1. AuCuSn2 in Pnnm, +3% biaxial strain in the (100) plane: PBE lattice constant a 5.241 Å, lattice constant b 7.633 Å, lattice constant c 4.521 Å, density 9.143 g/cm³, mean distance to the nearest neighbour 2.730 Å, shortest distance from Au to its first shell of neighbours 2.621 Å
2. VSnN2 in R-3m, rhombohedral, in the unit cell of PbVN2: PBEsol (remark: doubtful) density of states within about 0.2 eV of the Fermi level 0.332 states/eV per atom
3. Al3GaO6 in R3, rhombohedral, uniaxial strain ∥ [0001]: -3%, transverse dimensions constant: PBE theoretical band gap 4.70 eV; vs lab value: Al3GaO6 (alloy, R-3c): band gap = 7.88 eV (film, XPS energy-loss onset)
4. SnMnBa2O6 in P-3m1, trigonal: PBE (remark: doubtful) hole mass (harmonic mean over directions) 2.819 m_e
5. cesium cadmium bromide (CsCdBr3) in P63/mmc, hexagonal: PBEsol lowest optical phonon at the zone centre (negative if imaginary) 20.50 cm⁻¹, mean electronic relative permittivity 3.568, long-wavelength refractive index (mean over directions) 1.889, birefringence (extraordinary less ordinary index) 0.048; vs lab value: refractive index = 1.76 (at 1000 nm, quoted in a review table)
6. NbTi2Zr2N5 in C2/m, monoclinic, under biaxial strain of -2% in the (001) plane: rev-vdW-DF2 density of states within about 0.2 eV of the Fermi level 0.387 states/eV per atom, energy relative to the unstrained cell 14.69 meV/atom, mean in-plane stress, positive in tension -11.18 GPa
7. VNiF5 in C2/c, monoclinic: PBE+U formation energy -2.79 eV/atom
8. ReSSe in P-3m1, trigonal: vdW-DF-cx (remark: without LO-TO splitting) highest zone-center phonon frequency 390 cm-1
9. GeSiO4 in P1, triclinic, ordering with P1 symmetry, 50% of pairs unlike: vdW-DF-C09 (remark: doubtful: it includes the strain energy of another functional's geometry) energy relative to the C2 order with 75% unlike pairs -21.34 meV/atom
10. boron antimonide (BSb) in F-43m, cubic: HSE06@PBE theoretical smallest direct gap 3.524 eV
11. Nb2Se5 in Cmmm: PBEsol (remark: doubtful: it includes the strain energy of another functional's geometry) formation energy -0.35 eV/atom
12. Co2RuLi3O6 in C2/m, monoclinic: PBE+U largest spin moment on one atom 2.610 μB
13. NaCl-type tin arsenide: PET-MAD-S 1.6 (machine-learned potential) volume 23.9 Å³/atom
14. GaAlMg14 in Amm2, orthorhombic, +3% shear, axes [100] and [001]: CHGNet 0.3.0 (machine-learned potential) energy relative to the unstrained cell 0.544 meV/atom, shear stress 0.262 GPa
15. SnSi4Ge5 in I-4m2, -2.4% biaxial strain in the (001) plane: PBEsol (remark: doubtful: the gap is so narrow that the bands may be crossed or inverted) theoretical band gap 0.06 eV
16. TiCuSrO4 in I4mm, tetragonal: PBE formation energy -2.04 eV/atom
17. Ni2NdSb2 in P4/nmm, tetragonal: PBE formation energy -0.64 eV/atom
18. rhombohedral barium titanate in R3m, rhombohedral: PBEsol (remark: doubtful) birefringence (extraordinary less ordinary index) -0.085; vs lab value: BaTiO3 (P4mm): size of the birefringence = 0.07 (single crystal)
19. In3GaTe4 in I422, at 1 GPa: PBE volume 30.6 Å³/atom
20. Y4Te2Se in R-3m, rhombohedral: PBE density of states within about 0.2 eV of the Fermi level 0.909 states/eV per atom
21. NbP in P-6m2, -0.75% biaxial strain in the (10-10) plane: SCAN volume 15.8 Å³/atom
22. VSnS4 in P3m1: PBE+D3(BJ) formation energy -0.67 eV/atom
23. Sn3CdO4 in P4mm, tetragonal, in the unit cell of MgSn3O4: HSE06@PBE theoretical smallest direct gap 1.667 eV
24. TiKS2 in R-3m, rhombohedral: PBE volume 21.1 Å³/atom
25. In6NP5 in C222, orthorhombic: SevenNet-0 (machine-learned potential) elastic Debye temperature 249.7 K
26. WMo3N4 in P-6m2, +1% uniaxial strain along [1-100]: LDA lattice constant a 2.845 Å, lattice constant c 11.26 Å, density 11.17 g/cm³, mean distance to the nearest neighbour 2.135 Å, shortest distance from W to its first shell of neighbours 2.117 Å, longest distance from W to its first shell of neighbours 2.125 Å
27. Cd4Te3Se in P-43m, cubic, under biaxial strain of +3% in the (111) plane: PET-OMAD-S (machine-learned potential) energy relative to the unstrained cell 12.92 meV/atom, mean in-plane stress, positive in tension 2.072 GPa
28. Ga2In2AsSb3 in R3m, rhombohedral: MACE-MPA-0+D3(BJ) (machine-learned potential) elastic constant C44 18.57 GPa, Poisson's ratio (Hill average) 0.317, Vickers hardness (empirical estimate) 3.232 GPa, longitudinal speed of sound in a polycrystal 3.790 km/s, transverse speed of sound in a polycrystal 1.962 km/s, elastic Debye temperature 209.9 K
29. mercuric sulfate (HgSO4) in F-43m, cubic, at a pressure of 4 GPa: PBE+SOC mean electron effective mass 0.50 m_e
30. Cd2AsCl in P3m1, trigonal, under biaxial strain of +1% in the (0001) plane: PBE volume 31.4 Å³/atom
31. hcp aluminum in P63/mmc, hexagonal, under biaxial strain of -2.4% in the (0001) plane: MEAM (force field) energy relative to the unstrained cell 9.925 meV/atom, mean in-plane stress, positive in tension -4.213 GPa
32. AlScN2 in P4/mmm, tetragonal, under biaxial strain of +0.8% in the (110) plane: LDA volume 9.8 Å³/atom